Simulation summary

crystal  symmetry  system  functional  remark  result  experiment
LaCuAl6  P4/mmm  -  LDA  -  volume per atom 18.4 A^3/atom  -
Cd6ZnS7  R3m  -  r²SCAN  -  CBM effective mass 0.16 m_0  -
CaGeN  P4/nmm  -  WC  -  near-Fermi-level density of states (DOS, window half-width ≈ 0.2 eV) 0.172 states/eV per atom  -
CoIr3Sb4Te4  R3  (0001) in-plane biaxial strain of -2.4%  HSE  -  theoretical lowest direct bandgap 1.323 eV; ΔE vs. the undeformed cell 21.99 meV per atom; half-trace of the in-plane stress tensor (compression negative) -7.159 GPa  -
NiSnF6  R-3  under 10 GPa pressure  HSEsol  -  maximum local spin moment 1.783 Bohr magnetons  -
HIrS2  R3m  -  r²SCAN  -  CBM effective mass 0.49 m_0  -
NiBi2  C2/m  +2.4% [001] uniaxial strain, lateral dimensions fixed  r²SCAN  without LO-TO splitting  highest Γ-point phonon frequency 212 cm^-1  -
Cs3Bi3Te2SSe3  Cm  -  DD-RSH-CAM  -  theoretical E_g 1.67 eV  -
CsC4N3  P-1  -  GGA-PBEsol  doubtful: two programs disagree under PBEsol  volume per atom 23.9 A^3/atom  -
Y4SeS5  Cm  -  PET-OMat-S (machine-learned potential)  -  polycrystalline shear modulus in the Voigt-Reuss-Hill approximation 28.54 GPa; Young's modulus (Voigt–Reuss–Hill average) 70.83 GPa; highest Γ-point phonon frequency of the simulation cell 293.3 cm^-1; mixing energy relative to Y2Se3 and Y2S3 in the C2/m structure -1.775 meV per atom; ν_VRH 0.241; polycrystalline longitudinal elastic wave velocity v_l 4.736 km s⁻¹  -
SnSi2  I41/amd  (110) in-plane biaxial strain of +0.8%  PET-MAD-S 1.6 (machine-learned potential)  -  volume per atom 24.8 A^3/atom  -
MgZn5S4Se2  P3m1  -  HSE  -  theoretical E_g 2.78 eV  -
YLuO3  Pnma  -  PET-OMAD-S+D3(BJ) (machine-learned potential)  -  volume per atom 13.1 A^3/atom  -
InGaAlP3  P63mc  -  r2SCAN+D4  doubtful: it includes the strain energy of another functional's geometry  formation energy per atom -0.50 eV atom⁻¹  -
Ti5MoAu2  P-4m2  -  PET-OMat-S (machine-learned potential)  -  formation energy per atom -0.31 eV atom⁻¹  -
HfFeGa5  P4/mmm  -3.6% uniaxial strain along [100]  r²SCAN  doubtful  lowest zone-center optical phonon frequency (negative if imaginary) 95.04 cm^-1  -
CdHgS2  I-42d  +1.5% biaxial strain in the (100) plane  SevenNet-0+D3(BJ) (machine-learned potential)  without LO-TO splitting  highest Γ-point phonon frequency 278 cm^-1  -
Mo2Rh  Fd-3m  -  GGA-PBEsol  -  formation energy per atom 0.23 eV atom⁻¹  -
InGaScP3  P63mc  -  PET-MAD-S 1.6 (machine-learned potential)  -  formation energy per atom -0.64 eV atom⁻¹  -
HfZrZnIn  I4/mmm  -  HISS  -  volume per atom 19.9 A^3/atom  -
BaZnCuSi  R3m  -  HSE  -  theoretical E_g 0.00 eV  -
Rb2MgGeTe4  I-42m  -  GGA-PBEsol  doubtful  ε_s 10.0  -
RhAl7  P4/mmm  -  r²SCAN  without LO-TO splitting  highest Γ-point phonon frequency 366 cm^-1  -
Ga5Al2P3Sb4  R3m  under 3 GPa pressure  r²SCAN  -  a-axis length 4.082 Å; c lattice constant 70.13 Å; mass per unit volume 4.837 g/cm3; average nearest-neighbor distance 2.448 Å; shortest Al–X distance (X in the first shell) 2.340 Å; maximum distance from Al to its first-shell neighbors 2.564 Å  -
InSb3N2As2  P3m1  -  optB86b-vdW  doubtful: it relaxed to a cell whose proportions differ from the given one's by over 8%  volume per atom 24.9 A^3/atom  -
delafossite LaCuO2  R-3m  under uniaxial strain of +1% in the [11-20] direction  MACE-MPA-0 (machine-learned potential)  -  volume per atom 18.5 A^3/atom  unstrained LaCuO2 (R-3m): volume = 18.10 Å³/atom (diffraction)
Mn2FePt9  P-3m1  -  GGA-PBEsol  -  B_0 255 GPa  -
Nb5Ni  Cmmm  at 15 GPa  r2SCAN+rVV10  -  near-Fermi-level density of states (DOS, window half-width ≈ 0.2 eV) 0.864 states/eV per atom  -
AgAuSn  I4mm  -  OFR2  -  formation energy per atom -0.03 eV atom⁻¹  -
ScGa2Al2N5  R3m  (0001) in-plane biaxial strain of +0.5%  HSE12  without LO-TO splitting  highest Γ-point phonon frequency 824 cm^-1  -
silver  Fm-3m  (111) in-plane biaxial strain of +1.5%  SCC-DFTB (tight binding)  -  near-Fermi-level density of states (DOS, window half-width ≈ 0.2 eV) 0.339 states/eV per atom; mean Fermi speed 11.67 10⁵ m/s; ΔE vs. the undeformed cell 3.366 meV per atom; half-trace of the in-plane stress tensor (compression negative) 1.838 GPa  -
Cd2ScPd2  C2/m  -  r²SCAN  -  theoretical E_g 0.00 eV  -